crystal	space group	case	expt.	theory	remark	result
AuSn2	#225	(111) face, 11.5 Å thick film	-	LDA	-	workfunction 4.31 eV
PdAuSn8	#21	-	-	PBEsol	-	atomic volume 24.1 Å^3/atom
NaLi2TlTe3	P4/mmm	-	-	PBEsol	-	atomic volume 31.7 Å^3/atom
BP	#194	two-dimensional crystal, thickness of 3 layers	-	LDA	-	cleaving energy 0.18 J/m^2
GeSb2Se2Te2	-	neutral Se vacancy (next to 3 Sb) in a sheet, 28-atom cell, from the pure elements	-	rVV10	-	formation energy E_f 1.62 eV
Li2BiSbO6	#38	-	-	PBE	-	atomic volume 15.7 Å^3/atom
NbWS4	#187	P-on-S substitution (next to 3 W), dopant: P, 6.25%	-	GFN1-xTB (tight binding)	-	electronic density of states near the Fermi level (within about 0.4 eV) 0.618 states/eV per atom
ordered Si2.5Ge0.5N4	#6	neutral vacant Si site (site 3 of 5), vs. pure elements, 28 atoms/cell	-	r²SCAN	-	formation energy E_f 11.93 eV
Ni3Al4	#12	(001) face, 4.5 Å thick film	-	PBEsol	-	workfunction 4.51 eV
NaKCl2	R-3m	(11-20) surface, 10.6 Å film	-	HSE06@PBE	-	CBM depth below vacuum 1.42 eV
RuFe2Ni	#123	-	-	PBE	-	incompressibility 142 GPa
WMoO6	Amm2	neutral F interstitial, 32-atom cell	-	rev-vdW-DF2	-	computed E_gap (HOMO-LUMO) 0.119 eV
Mg2Si	Fm-3m	(111) surface, 14.6 Å film	-	PBEsol	-	E_vac − E_VBM 3.33 eV
CuIn2	#12	(010) face, 3.5 Å thick film	-	PBE	doubtful	electronic density of states near the Fermi level (within about 0.2 eV) 0.528 states/eV per atom
AgAl5	C2/m	(100) surface, 21.2 Å film	-	PBEsol	doubtful	electronic density of states near the Fermi level (within about 0.2 eV) 0.381 states/eV per atom
Ca3AsCl3	#221	neutral Cl-on-As antisite, vs. pure elements, 28 atoms/cell	-	PBEsol	-	formation energy E_f 0.84 eV
Ti2CN	Pmmn	neutral Ti vacancy (next to 2 C and 4 N), 32-atom cell, from the pure elements	-	PBEsol	-	formation energy E_f 5.91 eV
PbCdF4	#166	Ga-on-Pb substitution, dopant: Ga, 25%	-	MS2	-	computed width of the largest electronic gap close to E_F 3.209 eV; computed E_gap (HOMO-LUMO) 0.000 eV
TaSe2	#194	two-dimensional crystal, thickness of 2 layers	TaSe2 (P63/mmc): work function = 5.5 eV (film, 4 layers, in-situ ultraviolet photoemission)	r2SCAN+rVV10	-	workfunction 5.57 eV
GaSe	#194	(10-10) face, 13.1 Å thick film	-	MS2	doubtful: it includes the strain energy of another functional's geometry	E_surf 0.41 J/m^2
NaLiAsPN4	I-4	(100) surface, 7.4 Å film	-	PBEsol	-	E_surf 1.97 J/m^2
hcp Hf	P63/mmc	-	-	SCAN	-	electronic density of states near the Fermi level (within about 0.4 eV) 0.811 states/eV per atom
Sc3AlO6	#146	neutral F at an interstitial site, supercell size: 40 atoms	-	r2SCAN+D3(BJ)	-	total spin magnetic moment of the cell 1 Bohr magnetons; largest single-site spin moment (m_max) 0.152 Bohr magnetons
ordered Sn0.125Si0.375Ge0.5	#215	-	-	LDA	-	computed electronic band gap 0.44 eV